Simulation summary

[r2SCAN+U+rVV10] ferroferric oxide (space group Imma): average volume per atom = 11 Å³ per atom; vs experiment: Fe3O4 (Fd-3m): volume = 10.57 Å³/atom (diffraction)
[r2SCAN+D4] AlLiSi₂O₆ (space group C222): average volume per atom = 13 Å³ per atom; vs experiment: AlLiSi2O6 (C2/c): volume = 9.71 Å³/atom (54 K, diffraction)